Within HSE12s, the AuAsTe4(010) surface [C2/m] (thickness t = 6.3 Å) is found to have a computed Eg of 0.2 eV.

Br substituting for Se (next to 1 Mo and 2 W) in W2TiMoSe8 [Pmm2] (1 in 16) was studied in HSE12s+SOC, where its mean density of states in a window of roughly ±0.4 eV centred on EF equals 0.217 states/eV per atom.

A (100)-oriented surface of Au-Cu-Zn compound AuCuZn2 [Pmmn] (thickness t = 8.8 Å) was studied in r2SCAN, where its E_vac − EF equals 4.8 eV.

A (110)-oriented surface of MgPb4Se5 (magnesium lead selenide) [C2/m] (thickness t = 12.0 Å) was studied in HSE06, where its ionization potential equals 5.0 eV.

the Ba-Ag compound Ba2Ag [I4/mmm] was studied in HSE06, where its computed Eg equals 0.0 eV.

As measured, AlAs (F-43m) has a band gap of 2.23 eV (4 K). AlAs (aluminum arsenide) was studied in r²SCAN+D3(BJ), where its computed widest band gap in the vicinity of the Fermi level equals 1.805 eV and its computed HOMO-LUMO energy gap ΔEHL equals 1.805 eV.

the MgCd2S2Te(11-20) surface [P3m1] (thickness t = 10.6 Å) was studied in PBEsol+D3, where its E_vac − E_CBM equals 3.8 eV.

Within r2SCAN, a lead-for-palladium substitution (PbPd) in PdNiGe (palladium nickel germanide) [P4/nmm] (site fraction 1/8) is found to have a substitutional energy of 3.4 eV.

Within PBEsol, a slab model of the (100) surface of Co2PtSi2 (cobalt platinum silicide) (thickness t ≈ 13 Å (ordered-cell indices), Ru substitution at the outermost Co sites) is found to have an E_vac − EF of 4.7 eV.

The neutral carbon interstitial (C_i) in Ti-Pt-In compound Ti6PtIn [Pm-3] (32-atom supercell, referenced to the pure elements) was studied in BEEF-vdW (remark: doubtful: it includes the strain energy of another functional's geometry), where its E_f equals 0.8 eV.

Measurements on MgGeO3 (Pbca) find an optical gap of 5.68 eV (polycrystal, 295 K, diffuse reflectance). Within DD-r²SCANH, clinopyroxene MgGeO3 [C2/c] is found to have a computed widest band gap in the vicinity of the Fermi level of 6.456 eV and a computed HOMO-LUMO energy gap ΔEHL of 6.456 eV.

Within LDA, Fe substituting for Cu in Cu2ZnSiSe4 [Pmn21] (1 in 8) is found to have a computed HOMO-LUMO energy gap ΔEHL of 0.000 eV.

the Mn-Co-Al-In compound Mn2Co8Al5In [P2/m] was studied in SevenNet-0 (machine-learned potential), where its shear modulus (VRH average) equals 58.74 GPa, its E_VRH equals 157.4 GPa, its max. Γ phonon freq. (computed cell) equals 314.1 cm⁻¹, its formation energy referenced to the R-3m phases of MnCo4In3 and MnCo4Al3 equals 26.94 meV/atom, its isotropic Poisson ratio (VRH) equals 0.340 and its longitudinal sound velocity vl (polycrystalline) equals 5.816 km s⁻¹.

CsKNiCl5 [Imm2] was studied in optPBE-vdW, where its formation energy per atom equals -1.5 eV per atom.

HgZn2S3 (mercury zinc sulfide) [Cmc21] was studied in HSE06, where its computed Eg equals 1.8 eV.

Within r2SCAN, a neutral nitrogen vacancy defect (VN) (site 3 of 4) in SrMg3SnN4 (strontium magnesium tin nitride) [Cm] (27-atom supercell, referenced to the pure elements) is found to have an E_f of 3.6 eV.